DFT results

crystal & symmetry & system & theory & remark & result & measured \\
\hline
Al4 Ni3 Ru1 & No. 123 & - & HSE06 & - & volume 12 Å³/atom & - \\
Ag2 Al1 H5 & No. 123 & - & mBEEF & - & calculated bandgap energy 0.0 eV & - \\
post-perovskite MgGeO3 & Cmcm & -0.5% biaxial strain in the (001) plane & HSE06 & - & calculated smallest valence-to-conduction band gap at the same k-point 4.834 eV & unstrained MgGeO3 (Pbca): optical gap = 5.68 eV (polycrystal, 295 K, diffuse reflectance) \\
Ge1 N4 Y2 Zn1 & No. 121 & - & LDA & - & electron effective mass 0.25 m0 & - \\
Co1 Ge2 Hf1 & No. 129 & - & GGA-PBEsol & - & incompressibility 145 GPa & - \\
Co4 Si1 & No. 87 & spin spiral, turn angle 120° & GGA-PBEsol & doubtful & relative energy vs. the run started with all spins parallel 20.60 meV per Co atom & - \\
Ge1 Ni3 Pd2 Si3 & No. 38 & - & r²SCAN & doubtful & density of states within about 0.2 eV of the Fermi energy 0.321 states/eV per atom & - \\
Co3 Hf2 Ni1 Si4 & No. 21 & - & HSE06 & - & density of states within about 0.2 eV of the Fermi energy 0.396 states/eV per atom & - \\
Ga1 Ni1 O6 Sc2 & No. 146 & fixed Sc$_{2}$NiAlO$_{6}$ cell & optB88-vdW & - & density of states within about 0.2 eV of the Fermi energy 0.315 states/eV per atom; degree of spin polarisation around E$_{F}$ 99.99 %; maximum site-projected spin moment 0.737 μ_B & - \\
Al3 Co2 Pt1 & No. 156 & - & SevenNet-0 (machine-learned potential) & - & second-order elastic constant C$_{44}$ 35.21 GPa; Poisson's ratio (Voigt–Reuss–Hill average) 0.361; isotropic aggregate V$_{P}$ 5.104 km s⁻¹; polycrystalline shear wave velocity 2.378 km s⁻¹; Debye temperature derived from elastic moduli 327.0 K & - \\
Al5 C4 Zr1 & No. 156 & - & MS1 & - & density of states within about 0.2 eV of the Fermi energy 0.280 states/eV per atom & - \\
Hf3 Se3 Te5 Zr1 & No. 156 & external pressure of 3 GPa & r²SCAN & - & density of states within about 0.4 eV of the Fermi energy 0.212 states/eV per atom & - \\